Computed values

CaZrTiPt2 (space group I-4m2) / SCAN+rVV10 / density of states N(E) averaged over approximately E_F ± 0.2 eV: 0.499 states/eV per atom
AlAsO6Sr2 (space group Fm-3m), +2% uniaxial strain along [111] / hybrid DFT (HSE06) / calculated VBM–CBM gap: 3.09 eV
Nb3CrC4 (space group Pm-3m), -2% biaxial strain in the (001) plane / LDA (VWN) / density of states N(E) averaged over approximately E_F ± 0.2 eV: 0.454 states/eV per atom / spin polarization around the Fermi energy: 17.29 % / maximum local spin moment: 1.706 Bohr magnetons
AuPdPtTi (space group I-4m2) / hybrid DFT (HSE06) / density of states N(E) averaged over approximately E_F ± 0.2 eV: 0.295 states/eV per atom / average electron speed at the Fermi level: 6.276 10⁵ m/s
B2Mn2Si (space group Cmmm), -2.4% biaxial strain in the (001) plane / PET-OMat-S (machine-learned potential) (remark: doubtful: it relaxed to a cell whose proportions differ from the given one's by over 8%) / frequency of the lowest Γ-point optical mode (negative values denote imaginary frequencies): 202.2 1/cm
Mg3BN3 (space group P63/mmc), +3% uniaxial strain along [1-100], other dimensions held / DFT (PBEsol) (remark: doubtful) / static k value: 9.7
CsLi2O4RbZn2 (space group C222), -1% uniaxial strain along [001] / DSH / calculated smallest direct gap: 5.841 eV
GaRu2Sc3 (space group P4/mmm) / DFT (PBEsol) / atomic volume: 16.7 Å³/atom
Be2CuGaSe4 (space group I-42m) / PBEsol+D3(BJ) / second-order elastic constant C13: 64.69 GPa / second-order elastic constant C33: 119.4 GPa / second-order elastic constant C44: 52.93 GPa / polycrystalline Poisson's ratio ν (Hill average): 0.290 / polycrystalline longitudinal elastic wave velocity v_l: 5.093 km/s / transverse elastic wave velocity in the polycrystal: 2.768 km/s
CdS4SeZn4 (space group Imm2), on the lattice of MgZn4S4Se / r2SCAN+rVV10 / calculated VBM–CBM gap: 2.10 eV
Br3Cl3GeRbSc (space group P1) / r2SCAN+D3(BJ) / average high-frequency dielectric constant: 3.373 / static refractive index n(0) averaged over directions: 1.836
Hf3Pt2SSe9 (space group P3m1), +1% uniaxial strain along [1-100], other dimensions held / r2SCAN+rVV10 / frequency of the lowest Γ-point optical mode (negative values denote imaginary frequencies): 12.19 1/cm
O3SnSr (space group C2/m) / DFT (r2SCAN) / atomic volume: 15.1 Å³/atom; vs experiment: O3SnSr (Pnma): volume = 13.07 Å³/atom (diffraction)
AuIn2Pd (space group Fm-3m) / SCAN / calculated VBM–CBM gap: 0.00 eV
Br2NbTe2 (space group P-1), +1.5% biaxial strain in the (001) plane / r2SCAN+D3(BJ) / atomic volume: 30.1 Å³/atom
CuRu2Ti6Zn3 (space group Cmmm) / DFT (r2SCAN) / atomic volume: 14.8 Å³/atom